Compound & Space group & Case & Functional & Remark & Result & experimental value \\
\hline
WHf3O8 & Cmmm & - & MACE-MPA-0 (machine-learned potential) & - & incompressibility 198 GPa & - \\
Cd3ZnS4 & P-43m & +0.5% biaxial strain in the (001) plane & Stillinger-Weber (force field) & - & softest optical mode frequency at q = 0 (negative if unstable) 129.7 1/cm & - \\
TiZrSe2Te2 & Pm & - & optB88-vdW & - & formation energy from the elements -1.12 eV per atom & - \\
Ca3SnO & Pm-3m & keeping the Sr3SnO lattice & DFT-PBEsol & - & incompressibility 23 GPa & - \\
Mg3CoSi2O8 & Imma & - & PBE+U & - & lattice parameter a 5.792 Å; b 11.54 Å; c-axis lattice parameter 8.340 Å & - \\
BiSe & P2_1/c & - & r2SCAN+D4 & doubtful: it relaxed to a cell whose proportions differ from the given one's by over 8% & volume 32.2 A^3/atom & BiSe (Fm-3m): volume 26.87 Å³/atom (diffraction) \\
ordered AlAs0.5Sb0.5 & P-4m2 & (001) biaxial strain, ε = +3% & LAK & - & volume 27.9 A^3/atom & - \\
CsCuCl2 & Cmcm & - & DFT (LDA) & doubtful: it includes the strain energy of another functional's geometry & formation energy from the elements -1.38 eV per atom & - \\